First-principles data

rock-salt rubidium iodide [#225] | LDA | ν_H: 0.306 | polycrystalline longitudinal sound velocity: 2.433 km s⁻¹ | isotropic aggregate V_S: 1.286 km s⁻¹ | elastic Debye temperature θ_D: 120.0 K [experimental value: Poisson's ratio 0.298 (rock salt, 300 K, Hill average of measured single-crystal constants, ultrasonic pulse), longitudinal speed of sound 2.25 km/s (at 298 K), transverse speed of sound 1.2 km/s (at 298 K), Debye temperature 115 K (measured at about half the Debye temperature)]
β-nickel monoaluminide | GGA-PBEsol | ν_H: 0.306 | polycrystalline longitudinal sound velocity: 6.741 km s⁻¹ | isotropic aggregate V_S: 3.563 km s⁻¹ | elastic Debye temperature θ_D: 522.0 K [experimental value: Poisson's ratio 0.318 (ultrasonic pulse-echo)]
rock-salt sodium fluoride | GGA-PBE | ν_H: 0.231 | polycrystalline longitudinal sound velocity: 5.649 km s⁻¹ | isotropic aggregate V_S: 3.342 km s⁻¹ | elastic Debye temperature θ_D: 469.2 K [experimental value: Poisson's ratio 0.24 (cubic, 293 K, polycrystal average from single-crystal data), longitudinal speed of sound 5.67 km/s (298 K), transverse speed of sound 3.323 km/s (NaCl structure, polycrystal, derived from elastic constants and density, VRH average), Debye temperature 488 K (rocksalt, calorimetric, low-temperature limit)]
rock-salt LiBr [Fm-3m] | GGA-PBE | ν_H: 0.241 | polycrystalline longitudinal sound velocity: 3.706 km s⁻¹ | isotropic aggregate V_S: 2.165 km s⁻¹ | elastic Debye temperature θ_D: 259.4 K [experimental value: Poisson's ratio 0.253 (rock salt, 295 K, Hill average of single-crystal elastic constants, ultrasonic pulse), longitudinal speed of sound 3.621 km/s (isotropic speed), transverse speed of sound 2.059 km/s (rock salt, 300 K, Hill average of single-crystal elastic constants, ultrasonic pulse), Debye temperature 249 K (NaCl structure, 298 K, from elastic constants)]